Simulation summary

When Ti substituting for Nb in Li2TaNbO6 (space group R-3) (1 in 4) is calculated with DFT-PBEsol (remark: doubtful: the moment doesn't fit the electron count, so bands are partly filled on this k-mesh), the theoretical maximum gap around the Fermi energy is 2.819 eV and the theoretical energy of the lowest unoccupied state relative to the highest occupied state is 0.000 eV.
We ran DFT-HSE06 on a neutral In-on-Ga antisite in InGaAlAs3 (space group P3m1) (24-atom cell) and found that its theoretical maximum gap around the Fermi energy is 0.954 eV and its theoretical energy of the lowest unoccupied state relative to the highest occupied state is 0.954 eV.
When cadmium substituting for aluminum (site 2 of 4) in ordered AlSe0.75S0.25 (space group P3m1, #156) (under +3% of biaxial strain in the (0001) plane, 1 in 16) is calculated with PBE+D3(BJ) (remark: doubtful: the moment doesn't fit the electron count, so bands are partly filled on this k-mesh), the theoretical maximum gap around the Fermi energy is 0.906 eV and the theoretical energy of the lowest unoccupied state relative to the highest occupied state is 0.000 eV.
When a neutral germanium-on-selenium antisite defect (next to 3 Sb) in a sheet of GeSb2Se2Te2 (28-atom cell) is calculated with DFT-PBEsol, the theoretical maximum gap around the Fermi energy is 0.524 eV and the theoretical energy of the lowest unoccupied state relative to the highest occupied state is 0.000 eV.
We ran PBEsol+D3 on Cd substituting for Al (site 3 of 4) in kyanite (Al2SiO5) (space group P-1) (1 in 8) and found that its theoretical maximum gap around the Fermi energy is 4.577 eV and its theoretical energy of the lowest unoccupied state relative to the highest occupied state is 0.051 eV. In experiments on undoped Al2SiO5 (kyanite, P-1), the band gap is 9.4 eV (300 K, normal-incidence specular reflectance).
When a neutral lithium interstitial defect in YNbO4 (yttrium niobate) (space group P2/c, #13) (24-atom cell) is calculated with DFT-PBE, the theoretical maximum gap around the Fermi energy is 3.628 eV and the theoretical energy of the lowest unoccupied state relative to the highest occupied state is 0.000 eV. Measurements on undoped YNbO4 (monoclinic fergusonite, C2/c) find a band gap of 4.56 eV (powder, 300 K, diffuse reflectance).
We ran HSE06@PBE on MoSSe (space group P3m1, #156) and found that its theoretical maximum gap around the Fermi energy is 1.111 eV and its theoretical energy of the lowest unoccupied state relative to the highest occupied state is 1.111 eV. Experiment gives MoSSe (P3m1) a band gap of 1.96 eV (film, 1 layer, 13 K, scanning tunnelling spectroscopy).
When B substituting for C in rhombohedral graphite (C) (space group R-3m) (under -0.75% of biaxial strain in the (0001) plane, 1 in 32) is calculated with rSCAN, the theoretical maximum gap around the Fermi energy is 0.206 eV and the theoretical energy of the lowest unoccupied state relative to the highest occupied state is 0.000 eV. In the lab, undoped C (phase not stated) shows a band gap of 5.5 eV (indirect).
We ran DFT-HSE06 on Cl substituting for Se in pyrite-type ZnSe2 (space group Pa-3) (1 in 16) and found that its theoretical maximum gap around the Fermi energy is 1.201 eV, its theoretical energy of the lowest unoccupied state relative to the highest occupied state is 0.399 eV, its net spin magnetic moment per cell is 1 μ_B and its highest spin magnetic moment among all atomic sites is 0.474 μ_B.
We ran DFT-PBE on oxygen substituting for nitrogen (next to 6 Al) in Al3Sc2Y2N7 (space group R-3m, #166) (4.76% O) and found that its theoretical maximum gap around the Fermi energy is 0.456 eV and its theoretical energy of the lowest unoccupied state relative to the highest occupied state is 0.000 eV.
We ran r²SCAN0 on Ge3N4 (germanium nitride) (space group I-43d, #220) and found that its theoretical maximum gap around the Fermi energy is 4.531 eV and its theoretical energy of the lowest unoccupied state relative to the highest occupied state is 4.531 eV.
We ran HSE06@PBE on Rb2SnF6 (rubidium hexafluorostannate) (space group P-3m1, #164) and found that its theoretical maximum gap around the Fermi energy is 7.862 eV and its theoretical energy of the lowest unoccupied state relative to the highest occupied state is 7.862 eV.
When a neutral vacant beryllium site in α-quartz beryllium fluoride (27-atom cell) is calculated with r²SCAN+rVV10, the theoretical maximum gap around the Fermi energy is 7.363 eV and the theoretical energy of the lowest unoccupied state relative to the highest occupied state is 1.427 eV.
When TiPtSi (space group F-43m) is calculated with DFT-PBE, the theoretical maximum gap around the Fermi energy is 0.882 eV and the theoretical energy of the lowest unoccupied state relative to the highest occupied state is 0.882 eV.
We ran DFT-PBEsol on a neutral In vacancy in AlIn3P4 (space group P-43m) (32-atom cell) and found that its theoretical maximum gap around the Fermi energy is 1.090 eV and its theoretical energy of the lowest unoccupied state relative to the highest occupied state is 0.000 eV. When AlIn3P4 (alloy, P63mc) is measured, the band gap is 2.05 eV (nanostructure, 300 K, cathodoluminescence).
We ran DFT-HSE06 on an ultrathin sheet of ordered In0.5Ga0.5Se and found that its theoretical maximum gap around the Fermi energy is 2.568 eV and its theoretical energy of the lowest unoccupied state relative to the highest occupied state is 2.568 eV.